Calculated properties

We ran PBEsol on a tetragonal ZrGeTe(100) slab in P4/nmm (d_slab = 9.6 Å) and found that its work function φ is 4.31 eV.

We ran PBEsol on an orthorhombic Pd₂GeSi(100) slab in Pmn2₁ (d_slab = 7.0 Å) and found that its work function φ is 4.63 eV.

When the (111) surface of Ti3Ag in Pm-3m (4.7 Å film) is calculated with r2SCAN, the work function φ is 4.14 eV.

When a sheet of HfTe2 is calculated with LDA, the work function φ is 5.05 eV.

We ran PBE on a trigonal SnGe(101̄0) slab in P3̄m1 (slab thickness 11.1 Å, H-passivated) and found that its work function φ is 4.30 eV.

We ran PW91 on a neutral In vacancy (V_In) (4-fold site) in a sheet of zinc indium sulfide (supercell size: 28 atoms) (remark: doubtful) and found that its work function φ is 6.85 eV.

We ran PBE+D3(BJ) on a free-standing 2D crystal of monoclinic NbTaPdS₆ in Cm (1L) and found that its work function φ is 5.51 eV.

When a monoclinic Al₂Ga(001) slab in C2/m (d_slab = 14.1 Å) is calculated with PBE, the work function φ is 4.06 eV.

When the (001) surface of MoSi in P213 (4.9 Å film) is calculated with r2SCAN, the work function φ is 4.68 eV.

We ran PBE+D3(BJ) on a free-standing 2D crystal of monoclinic PtTiSe₃Te in Cm (N = 4 layers) (remark: doubtful) and found that its work function φ is 4.51 eV.

When a monoclinic TaAsP(110) slab in C2/m (d_slab = 12.3 Å) is calculated with r2SCAN, the work function φ is 5.17 eV.

When a tetragonal Ir₃V(100) slab in I4/mmm (d_slab = 9.5 Å) is calculated with PBEsol, the work function φ is 5.07 eV.

We ran PBEsol on a monoclinic NiCoSi₂(001) slab in P2₁ (d_slab = 13.3 Å) and found that its work function φ is 4.83 eV.

We ran PBE on the (010) surface of Zr2Ti2VN5 in Immm (8.8 Å film) (remark: not the ground state) and found that its work function φ is 2.69 eV.

When a (010)-cut slab of TiZrSi₂ (thickness ≈ 14 Å, indices referred to the ordered cell, Ta substituted for the outermost Zr) is calculated with r2SCAN, the work function φ is 3.47 eV.

We ran r2SCAN on a monoclinic Ta₃Ge₅Si(001) slab in C2 (d_slab = 6.8 Å) and found that its work function φ is 4.41 eV.

When the (111) surface of cubic potassium hexachloromolybdate(IV) in Fm3̄m (d_slab = 5.6 Å) is calculated with PBEsol, the work function φ is 5.13 eV.

When the (110) surface of Co2NiSi6 in Immm (6.1 Å film) is calculated with LDA, the work function φ is 5.21 eV.

We ran vdW-DF-cx on the (110) surface of BeNi in Pm-3m (9.1 Å film) and found that its work function φ is 5.23 eV.

When a rhombohedral bismuth(112̄0) slab in R3̄m (d_slab = 13.7 Å) is calculated with PBE, the work function φ is 4.03 eV. In experiments on Bi (R-3m), the work function is 4.22 eV (relatively uncertain, photoemission).

When a rhombohedral AuPd(112̄0) slab in R3̄m (d_slab = 5.7 Å) is calculated with PBE, the work function φ is 5.15 eV.

When a (112̄0)-cut slab of NiCoSi₄ (~9 Å thick ({110} of the parent cubic lattice), outermost Co replaced by Ru) is calculated with r2SCAN, the work function φ is 4.97 eV.

When a cubic LaAg₂Mg(110) slab in Fm3̄m (d_slab = 7.6 Å) is calculated with r2SCAN+D4, the work function φ is 2.87 eV.

We ran PBEsol on the (010) surface of NbW3 in Cmmm (4.5 Å film) and found that its work function φ is 4.66 eV.

We ran r2SCAN+rVV10 on a tetragonal NiFeMn(110) slab in I4mm (d_slab = 6.9 Å) (remark: doubtful) and found that its work function φ is 4.50 eV.

When the (010) surface of LiMg2Sn in Cm (8.1 Å film) is calculated with PBEsol, the work function φ is 3.83 eV.

When a tetragonal Co₂YGe₂(100) slab in I4/mmm (d_slab = 7.8 Å) is calculated with r2SCAN, the work function φ is 4.26 eV.

We ran PBEsol on an orthorhombic PtCoSi₂(010) slab in Pmc2₁ (d_slab = 5.9 Å) and found that its work function φ is 4.81 eV.

When the (100) surface of NaFeAs in P4/nmm (9.7 Å film) is calculated with SCAN (remark: doubtful), the work function φ is 3.32 eV. In experiments on NaFeAs (P4/nmm), the work function is 2.45 eV (on the (001) face, by laser photoemission, on a cleaved crystal).

We ran PBEsol on the (100) surface of NbWGe2Si2 in C2/m (4.1 Å film) and found that its work function φ is 4.44 eV.

When a (001)-cut slab of nickel hydride (about 9 Å thick, with vanadium in place of the outermost nickel) is calculated with PBE, the work function φ is 4.15 eV.

We ran LDA on a sheet of ZrTiTe4 in P2/m (2 layers) and found that its work function φ is 5.13 eV.